First-principles data

Compound  Symmetry  Case  experiment  Theory  Remark  Calculated E_gap [eV]
La2ZnVO6  R-3  (11-20) surface, 5.6 Å film  -  PBEsol+SOC  -  0.32
monoclinic Hg₅S₃Se₂  C2  (100) facet, 14.2 Å film  -  HSE  -  1.39
InAlP2  Cm  -  Al0.5In0.5P (alloy, F-43m): smallest direct gap 2.69 eV (film, 5 K)  GW (G0W0@HSE06)  -  2.13
WRhPtNi  I-4m2  (100) surface, 3.8 Å film  -  GGA-PBEsol  -  0.00
KCN  Pmmn  (001) surface, 10.5 Å film  -  N12-SX  -  6.34
orthorhombic TiV₂WN₂ (titanium vanadium tungsten nitride)  Imm2  -  -  v2-sregTM  -  0.00
monoclinic Ni₂AuCu₈ intermetallic  C2/m  -  -  HSE  -  0.00
orthorhombic HfW₂TiO₈ (hafnium tungsten titanium oxide)  Immm  (001) facet, 6.9 Å film  -  GGA-PBEsol  -  0.00
Zn2Sn2PBi3  C2  -  -  WC  -  0.00
Pb3Sn2STe4  R3m  -  -  HSE  -  0.82
tetragonal GaSb (gallium antimonide)  I4̄m2  -  GaSb (zincblende, F-43m): band gap 0.75 eV (300 K, direct)  HSEsol  -  0.00
tetragonal BaCdAsF  P4/nmm  (100) facet, 6.6 Å film  -  WC  -  0.73
Sr2Ag  I4/mcm  (101) surface, 10.5 Å film  -  r²SCAN  -  0.00
monoclinic W₂Se₃Te  P2/m  2D sheet, 1 layer  -  LDA  -  1.42
orthorhombic VS₂ (vanadium sulfide)  Cmce  2D sheet, 3 layers  -  rev-vdW-DF2  -  0.00
LiCd3Ti4Al4Ga4  Fmm2  -  -  r²SCAN+SOC  -  0.00
orthorhombic ZrPdGe (zirconium palladium germanide)  Pnma  -  -  HSE  -  0.00
Ir2NiCu2Al5  Amm2  -  -  HSE  -  0.00
Co₃Pd intermetallic  -  film with its surfaces parallel to the (0001) planes, about 8 Å thick, with Cu for the outermost Pd  -  LDA  -  0.00
monoclinic W₂Mo₃S₆Se₄  Cm  2D sheet, 2 layers  -  HISS+SOC  -  1.74
trigonal MgZnO₂ (magnesium zinc oxide)  P3m1  -  Mg0.5Zn0.5O (alloy): band gap 4.5 eV (film, metastable solid solution)  HSE  -  3.52
monoclinic Sc₆P₂As₃Sb  C2/m  -  -  HISS+SOC  -  0.00
orthorhombic K₂PtSb₂ (potassium platinum antimonide)  Cmcm  (100) facet, 13.8 Å film  -  r²SCAN  doubtful: the cells may differ in a second way, such as a distortion that only some of them made, so their differences needn't come from the stated change  0.67
trigonal Ca₂RuZn₆ intermetallic  P3̄m1  (0001) facet, 11.6 Å film  -  HISS  -  0.00
trigonal GaAlAs₂ (gallium aluminum arsenide)  P3̄m1  (112̄0) facet, 7.5 Å film  -  LDA  -  0.00
tetragonal MgIn₂Ga₂ intermetallic  P4/mbm  (100) facet, 10.8 Å film  -  HSE  -  0.00
orthorhombic HfSn₂SiO₈  Immm  (010) facet, 9.8 Å film  -  HSE  -  2.66
CaBi₂F₈ (calcium bismuth fluoride)  -  film with its surfaces parallel to the (100) planes, about 8 Å thick (on the ordered crystal's own axes)  -  HISS  -  6.30
orthorhombic InAl₄Sb₅ (indium aluminum antimonide)  Imm2  -  -  GW (G0W0@r²SCAN)  -  1.69
Y3ZnGa3Ge2  P-62m  (10-10) surface, 12.2 Å film  -  HISS  -  0.00
rhombohedral MgLaPt₄Al₂ intermetallic  R3̄m  -  -  GGA-PBEsol  -  0.00
rhombohedral ScHCl  R3̄m  2D sheet, 2 layers  -  vdW-DF-C09  -  0.00